Computed values

Hf5Hg (P4/mmm) was studied in TM, where its computed E_gap equals 0.00 eV. hexagonal Ti2NbGe3 (P-6m2, no. 187) was studied in r²SCAN, where its average DOS within approximately ±0.2 eV of the Fermi level equals 0.559 states/eV per atom, its Drude plasma energy ħω_p averaged over directions equals 5.062 eV, its basal-plane Drude plasma energy ħω_p equals 5.778 eV, its intraband plasma frequency ω_p (E ∥ c) equals 3.178 eV, its product of resistivity and electron mean free path, averaged over directions equals 11.65 10⁻¹⁶ Ω m² and its in-plane ρλ product equals 9.164 10⁻¹⁶ Ω m². Within SevenNet-0 (machine-learned potential), CaAl2O4 (P21/m) (+1.6% biaxial strain in the (001) plane, other dimensions held) is found to have a min. optical phonon freq. at Γ (imag. as negative) of 113.6 cm-1. Within PET-OMat-S (machine-learned potential), KTaAs2 (I-42d) (+0.8% biaxial strain in the (001) plane) is found to have a volume per atom of 34.9 Å³ per atom. Within r²SCAN+D3(BJ), monoclinic ZrTiPSe2 (P2/m, no. 10) is found to have a volume per atom of 20.7 Å³ per atom. rhombohedral Hf2ZrCN (R3m, no. 160) was studied in vdW-DF-cx, where its average DOS within approximately ±0.2 eV of the Fermi level equals 0.668 states/eV per atom. Within GGA-PBEsol, NbRu2Al (Fm-3m) (+0.8% uniaxial strain along [001]) is found to have an average DOS within approximately ±0.2 eV of the Fermi level of 0.081 states/eV per atom, a strain-induced change in total energy of 0.952 meV per atom and an applied uniaxial stress (σ > 0 for tension) of 2.662 GPa. Within r²SCAN, W2IrRh5 (Amm2) is found to have an average DOS within approximately ±0.4 eV of the Fermi level of 0.669 states/eV per atom, a highest zone-center phonon frequency of the computed cell of 247.2 cm-1 and a WIr3–WRh3 mixing energy (P63/mmc endmembers as reference) of -6.515 meV per atom. Within B1WC, orthorhombic Ga2Al2PAs3 (Fmm2, no. 42) ((001) in-plane biaxial strain of -1.5%) is found to have a computed E_gap of 1.94 eV. rhombohedral NbV2C2 (R-3m, no. 166) was studied in r²SCAN-L, where its average DOS within approximately ±0.2 eV of the Fermi level equals 0.534 states/eV per atom. rhombohedral Pt4Au (R-3m, no. 166) was studied in HSE, where its average DOS within approximately ±0.2 eV of the Fermi level equals 0.939 states/eV per atom. In6GaAlP8 (R3m) was studied in GGA-PBEsol, where its min. optical phonon freq. at Γ (imag. as negative) equals 28.87 cm-1. Within GGA-PBEsol, rhombohedral PbBi2ZrO6 (R3, no. 146) is found to have an E_form of -1.82 eV/atom. As measured, unstrained ZnS (F-43m) has a highest zone-centre phonon of 276.9 cm⁻¹ (inelastic neutron scattering at room temperature). 8H-zinc sulfide (P63mc, no. 186) (-3.6% biaxial strain in (10-10), no Poisson relaxation) was studied in GGA-PBEsol (remark: without LO-TO splitting), where its highest Γ-point phonon frequency equals 375 cm-1. Na2ScBiS4 (P2/m) was studied in MACE-MPA-0 (machine-learned potential) (remark: without LO-TO splitting), where its highest Γ-point phonon frequency equals 277 cm-1. cubic Ti5Mo3 (Im-3m, no. 229) was studied in HSE, where its average DOS within approximately ±0.2 eV of the Fermi level equals 1.103 states/eV per atom.